r2SCAN meta-GGA gives TaV2O4F2 (P42/mnm) a maximum magnetic moment on an individual atom of 1.84 μ_B, a spontaneous magnetization of 0.57 T and a min(E_non-FM) − EFM of 20 meV per magnetic atom. r2SCAN meta-GGA predicts that GdFeNi2 (R-3m, rhombohedral) has a maximum magnetic moment on an individual atom of 7.28 μ_B, a spontaneous magnetization of 0.77 T, a modulus of the electron spin polarization P(EF) of 25 % and a min(E_non-FM) − EFM of -46 meV per magnetic atom. r2SCAN meta-GGA predicts that Sc4TiC4 (C2/m, monoclinic) (remark: the magnetic order is undecided) has a maximum magnetic moment on an individual atom of 0.03 μ_B, a spontaneous magnetization of 0.03 T and a modulus of the electron spin polarization P(EF) of 66 %. r2SCAN+U predicts that Ca2FeOsO6 (Cm) has a maximum magnetic moment on an individual atom of 3.86 μ_B, a spontaneous magnetization of 0.00 T and a min(E_non-FM) − EFM of -223.9 meV per magnetic atom. r2SCAN+U predicts that V6O13 (C2/m, monoclinic) has a maximum magnetic moment on an individual atom of 0.80 μ_B, a spontaneous magnetization of 0.21 T, a modulus of the electron spin polarization P(EF) of 100 % and a min(E_non-FM) − EFM of 5 meV per magnetic atom. Experimentally, CrTe (NiAs type, P63/mmc) has an ordered moment of 2.45 μB (for Cr). Experimentally, CrTe (hexagonal pyrrhotite structure, P63/mmc) has a saturation magnetisation of 0.31 T (298 K). r2SCAN meta-GGA predicts that CrTe (R-3m, rhombohedral) has a maximum magnetic moment on an individual atom of 3.89 μ_B, a spontaneous magnetization of 0.98 T, a modulus of the electron spin polarization P(EF) of 100 % and a min(E_non-FM) − EFM of 64 meV per magnetic atom. r2SCAN+U gives Rb2Ni3SbO8 (P-1, triclinic) (remark: the magnetic order is undecided) a maximum magnetic moment on an individual atom of 1.00 μ_B, a spontaneous magnetization of 0.17 T and a min(E_non-FM) − EFM of 0.0 meV per magnetic atom. r2SCAN+U predicts that CsLiV2Si4O12 (C2/m, monoclinic) has a maximum magnetic moment on an individual atom of 1.45 μ_B, a spontaneous magnetization of 0.00 T and a min(E_non-FM) − EFM of -24 meV per magnetic atom. HSE06 hybrid DFT predicts that Cr(SO4)F (C2/c) has a maximum magnetic moment on an individual atom of 2.41 μ_B, a spontaneous magnetization of 0.00 T and a min(E_non-FM) − EFM of -5 meV per magnetic atom. r2SCAN+U predicts that BaPbMnTiO6 (R3m, rhombohedral) has a maximum magnetic moment on an individual atom of 2.56 μ_B, a spontaneous magnetization of 0.00 T and a min(E_non-FM) − EFM of -9 meV per magnetic atom. r2SCAN+U gives K2BaNiO3 (P4/mmm) a maximum magnetic moment on an individual atom of 1.35 μ_B, a spontaneous magnetization of 0.00 T and a min(E_non-FM) − EFM of -5 meV per magnetic atom. Experiment gives LiCrTe2 (P-3m1) an ordered moment of 3.09 μB (for Cr, 1.8 K, neutron powder diffraction). r2SCAN meta-GGA gives LiCrTe2 (P-6m2) a maximum magnetic moment on an individual atom of 3.32 μ_B, a spontaneous magnetization of 0.00 T and a min(E_non-FM) − EFM of -34 meV per magnetic atom. r2SCAN meta-GGA predicts that Ti2CuZn (Fm-3m, cubic) has a maximum magnetic moment on an individual atom of 0.62 μ_B, a spontaneous magnetization of 0.33 T, a modulus of the electron spin polarization P(EF) of 15 % and a min(E_non-FM) − EFM of 7 meV per magnetic atom. r2SCAN+U gives Na2PbNiO4 (P4122, tetragonal) a maximum magnetic moment on an individual atom of 1.70 μ_B, a spontaneous magnetization of 0.00 T and a min(E_non-FM) − EFM of -2 meV per magnetic atom. r2SCAN meta-GGA predicts that NbVB2C (R3m, rhombohedral) has a maximum magnetic moment on an individual atom of 0.60 μ_B, a spontaneous magnetization of 0.00 T, a modulus of the electron spin polarization P(EF) of 0.00 % and a min(E_non-FM) − EFM of -9.8 meV per magnetic atom. r2SCAN meta-GGA gives CuMnS2 (I-42d, tetragonal) a maximum magnetic moment on an individual atom of 3.89 μ_B, a spontaneous magnetization of 0.62 T, a modulus of the electron spin polarization P(EF) of 100 % and a min(E_non-FM) − EFM of 74 meV per magnetic atom. r2SCAN+U predicts that Zn3NiO4 (Cm, monoclinic) (remark: the magnetic order is undecided) has a maximum magnetic moment on an individual atom of 1.66 μ_B, a spontaneous magnetization of 0.00 T and a min(E_non-FM) − EFM of -1 meV per magnetic atom. r2SCAN meta-GGA predicts that Sr3IrO6 (P21/c, monoclinic) has a maximum magnetic moment on an individual atom of 1.19 μ_B, a spontaneous magnetization of 0.00 T and a min(E_non-FM) − EFM of -28 meV per magnetic atom. r2SCAN meta-GGA gives KNaGdScS4 (P21/c) a maximum magnetic moment on an individual atom of 6.96 μ_B, a spontaneous magnetization of 0.00 T and a min(E_non-FM) − EFM of -1 meV per magnetic atom. r2SCAN meta-GGA gives MgMnB4 (Pbam) a maximum magnetic moment on an individual atom of 1.71 μ_B, a spontaneous magnetization of 0.00 T, a modulus of the electron spin polarization P(EF) of 0.00 % and a min(E_non-FM) − EFM of -51 meV per magnetic atom. r2SCAN meta-GGA gives Sr6V5MoO18 (P-3m1) (remark: the magnetic order is undecided) a maximum magnetic moment on an individual atom of 1.05 μ_B, a spontaneous magnetization of 0.02 T and a modulus of the electron spin polarization P(EF) of 12 %. r2SCAN meta-GGA gives Fe2BeAs2 (P21/m, monoclinic) a maximum magnetic moment on an individual atom of 2.89 μ_B, a spontaneous magnetization of 0.00 T, a modulus of the electron spin polarization P(EF) of 0.00 % and a min(E_non-FM) − EFM of -131 meV per magnetic atom. r2SCAN meta-GGA predicts that Ca9Pd (Pnma, orthorhombic) (remark: the magnetic order is undecided) has a maximum magnetic moment on an individual atom of 0.05 μ_B, a spontaneous magnetization of 0.00 T and a modulus of the electron spin polarization P(EF) of 11 %. r2SCAN meta-GGA predicts that FeZn (P4/mmm, tetragonal) has a maximum magnetic moment on an individual atom of 2.73 μ_B, a spontaneous magnetization of 1.18 T, a modulus of the electron spin polarization P(EF) of 38 % and a min(E_non-FM) − EFM of 49 meV per magnetic atom.